Task: estimate the HSEsol result for niobium(V) oxide (space group P2/m, monoclinic).
Answer: theoretical direct gap Eg,dir 3.728 eV
Experimentally, Nb2O5 (orthorhombic T-phase, Pbam) has a band gap of 3.42 eV (powder, UV-vis spectroscopy).

Task: estimate the DFT-PBEsol result for CdPb3SeTe3 (space group Pmmm, orthorhombic) (-1.2% uniaxial deformation along [010]) (remark: without LO-TO splitting).
Answer: highest phonon wavenumber at q = 0 (without LO–TO splitting) 125 1/cm